DFT results

At the DFT (PBEsol) level, Pt2Si (I4/mmm) (at 7.5 GPa) (remark: without LO-TO splitting) shows a highest zone-center phonon of 369 cm⁻¹.
At the SCAN level, MgAu (P4/nmm) shows a density of states within about 0.2 eV of the Fermi level of 0.333 states/eV per atom and a mean Fermi velocity of 9.667 10⁵ m/s.
According to revPBE+D3(BJ), wurtzite boron nitride has a calculated smallest direct gap of 8.387 eV. When BN (hexagonal (h-BN), P63/mmc) is measured, the smallest direct gap is 6.45 eV (film, doped, 300 K, photocurrent excitation spectroscopy).
According to DFT (PBEsol), hexagonal close-packed lutetium (uniaxially strained by +2% along [0001]) (remark: without LO-TO splitting) has a highest zone-center phonon of 117 cm⁻¹.